Q: What does GFN1-xTB (tight binding) give for zinc-blende Si₀.₅Ge₀.₅ in F-43m, No. 216 (uniaxially strained by +2% along [111])?
A: The me* is 0.31 m₀.

Task: estimate the LAK result for YScAl2N4 in Pmm2.
Answer: me* 0.40 m₀

Q: What does rSCAN give for Al₂O₆SrZr in I-42m, No. 121 (fixed BaAl₂ZrO₆ cell)?
A: The me* is 1.43 m₀.

Task: estimate the r²SCAN result for Ca₄GeN₄ in P2₁/c, No. 14 (+3% biaxial strain parallel to (010), zero out-of-plane strain).
Answer: me* 0.35 m₀

Q: What does SCAN give for AlGa2PAs2 in Imm2 (remark: doubtful)?
A: The me* is 0.35 m₀.

Task: estimate the GGA-PBE result for Ba4PbTi5O15 in P4/mmm (-1.5% uniaxial strain along [110]).
Answer: me* 0.64 m₀

Task: estimate the GGA-PBEsol result for YSc2InN4 in R-3m (+2% biaxial strain in the (10-10) plane, other dimensions held) (remark: doubtful).
Answer: me* 0.38 m₀

Q: What does GGA-PBEsol give for thortveitite-type In₂O₇Si₂ (uniaxially strained by -1.2% along [100])?
A: The me* is 0.35 m₀.

Experiment gives unstrained InGaZnO4 (R-3m) an electron mass of 0.2 m_e (Seebeck coefficient against carrier density).
Q: What does GGA-PBE give for InGaZnO4 in R3m (+1.5% biaxial strain in the (0001) plane)?
A: The me* is 0.18 m₀.

Task: estimate the PBE+rVV10L result for ordered CdW₀.₅Mo₀.₅O₄ in P2, No. 3 (uniaxially strained by +2.4% along [001]) (remark: doubtful: the k-points may have missed a band edge, or a crossing of bands).
Answer: me* 1.55 m₀

Task: estimate the GGA-PBEsol result for B-O₅Ta₂ in C2/c, No. 15 ((010) plane strained biaxially by +1.5%) (remark: doubtful).
Answer: me* 2.18 m₀

Task: estimate the GFN1-xTB (tight binding) result for GeSi₅ in P2/m, No. 10 (at a pressure of 3 GPa).
Answer: me* 0.38 m₀